DFT results

Au2ZnSiSe4 (space group I-4) | PBEsol+D3(BJ) | volume 22.7 Å³ per atom
Ga3Ge2PdSc3 (space group P-62m) | HSE12s+SOC | volume 17.5 Å³ per atom
PPd5Zn (space group P4/mmm) | LDA | volume 14.1 Å³ per atom
alpha-AuTi3 (space group Pm-3m) | r²SCAN | volume 16.7 Å³ per atom [lab value: volume = 17.83 Å³/atom (diffraction)]
Ti2NiAu (space group P4mm), +1.2% biaxial strain in the (100) plane | PBEsol | volume 14.9 Å³ per atom
CsCdP (space group P4/nmm) | HSE06 | volume 30.5 Å³ per atom
AsLi2Te4Tl (space group I-42m) | LDA (remark: doubtful: it relaxed to a cell whose proportions differ from the given one's by over 8%) | volume 28.1 Å³ per atom
K2NiF4-type F4MgRb2 (space group I4/mmm), +2% [100] uniaxial strain | HSE06 | volume 16.7 Å³ per atom